PET-MAD-S 1.6 (machine-learned potential) gives YSc2N3 [P4/mmm] (+1.5% biaxial strain in the (100) plane) a total energy per atom referenced to zero strain of 6.748 meV/atom and an average in-plane stress (tensile positive) of 5.631 GPa.

LDA predicts that BN [Fmm2] (-1% uniaxial strain along [010]) has a cell volume per atom of 8.7 Å³ per atom. Measurements on unstrained BN (F-43m) find a volume of 5.91 Å³/atom (diffraction).

PBE gives TiAlNb5Ru7 [Amm2] (+3% uniaxial strain along [010]) a total energy per atom referenced to zero strain of 9.446 meV/atom and a σ_uniaxial (tensile > 0) of 6.089 GPa.

PBE gives ordered W0.25Mo0.75O3 [Pm, No. 6] (-1.5% biaxial strain in the (001) plane) a m_h* (harmonic average over directions) of 1.720 m₀.

PBE+D3(BJ) gives cubic CsPbF3 [Pm-3m] (+0.75% biaxial strain in the (001) plane) a calculated minimum direct band gap of 2.813 eV.

PBEsol predicts that GeNiPdSi [Pmn21, No. 31] has a cell volume per atom of 13.9 Å³ per atom.

PET-OMat-S (machine-learned potential) predicts that B2CoFe3 [Fmm2, No. 42] has a ΔE_f of -0.30 eV atom⁻¹.

HSE06 predicts that MoSSe [P63mc, No. 186] has a calculated minimum direct band gap of 2.105 eV.

PBE+D3(BJ) predicts that S2Se [C2, No. 5] (P1 order with 33% unlike pairs) has a ΔE_f of -0.05 eV atom⁻¹.

r2SCAN predicts that ordered Sn0.0625Ge0.0625Si0.875 [P-42m, No. 111] (-4.5% uniaxial strain along [100]) (remark: doubtful: the gap is so narrow that the bands may be crossed or inverted) has a calculated minimum direct band gap of 0.115 eV.

PBEsol predicts that AuO3Y [R32, No. 155] (on the lattice of YInO3) has a mean distance to the closest neighbouring atom of 2.170 Å and an average distance from the Au site to its 6 nearest neighbors of 2.213 Å.

HSE06@PBE predicts that Cs2AuInCl6 [Pmn21] has a calculated minimum direct band gap of 2.025 eV.

LAK predicts that LaNaO6Zr2 [P4/mmm, No. 123] has a ΔE_f of -3.51 eV atom⁻¹.

PBE gives HfNi2Si2 [I4/mmm, No. 139] (+1.2% biaxial strain in the (001) plane) an a of 3.798 Å, a c lattice constant of 9.565 Å, a crystallographic density D_x of 8.475 g cm⁻³, a mean distance to the closest neighbouring atom of 2.398 Å, a minimum first-shell distance around Si of 2.267 Å and a longest Si–neighbour distance in the first coordination sphere of 2.305 Å.

PBE+D3(BJ) predicts that ordered ReS1.5Se0.5 [Cm, No. 8] has a density of electronic states g(E) within roughly 0.2 eV on either side of the Fermi level of 0.277 states/eV per atom.

revPBE predicts that AsAuSSe [R3m, No. 160] (at 3 GPa) has a m_h* (harmonic average over directions) of 0.538 m₀.